Calculated properties

formula	space group	functional	remark	highest optical phonon frequency at Γ [cm⁻¹]	lab value
SiGe	Cm	Tersoff (force field)	without LO-TO splitting	511	Si0.5Ge0.5 (diamond-type random alloy, Fd-3m): highest zone-centre phonon 490 cm⁻¹ (film, 300 K, Raman scattering)